We ran HSE06 on BaSrGeAs2 (space group P21) (+0.75% biaxial strain in the (001) plane) and found that its calculated energy band gap is 1.00 eV. We ran PBEsol on RhIrAl (space group Fmmm) (on the lattice of RhCoAl) and found that its ⟨d_NN⟩ is 2.425 Å and its ⟨d_NN⟩ (Ir site, 9-fold coordination) is 2.636 Å. When thortveitite-type indium disilicate is calculated with HSE06, the lattice parameter a is 6.638 Å, the lattice parameter b is 8.652 Å, the c-axis lattice parameter is 4.718 Å, the calculated density is 5.002 g/cc, the ⟨d_NN⟩ is 1.715 Å and the conventional unit-cell parameter β is 102.9 °. In the lab, it shows a = 6.626, b = 8.604, c = 4.707 Å (single crystal, 300 K, single-crystal X-ray diffraction, on the paper's own axes) and a density of 5112 kg/m³. We ran optB86b-vdW on SiTi3 (space group Fm-3m) and found that its magnetic moment per atom is 0.35 μ_B/atom. When Al3FeGa3Zn2 (space group P-62m) is calculated with PBEsol+DMFT, the max. long-lived d moment (PM state) is 0.227 μ_B, the largest equal-time local magnetic moment of any d shell is 1.635 μ_B and the quasiparticle mass renormalization is 1.140. When AuK3Na2O2Te (space group P-4m2) (-1% biaxial strain parallel to (001)) is calculated with HSE06, the mean atomic volume is 26.6 Å3/atom. We ran TPSS on AlCsS2 (space group Immm) (at p = 8 GPa) and found that its calculated energy band gap is 2.97 eV. We ran HSEsol on Ba2FeNbO6 (barium iron niobate) (space group P4/mmm) (relaxed from the Cm phase) and found that its magnetic moment per atom is 0.50 μ_B/atom.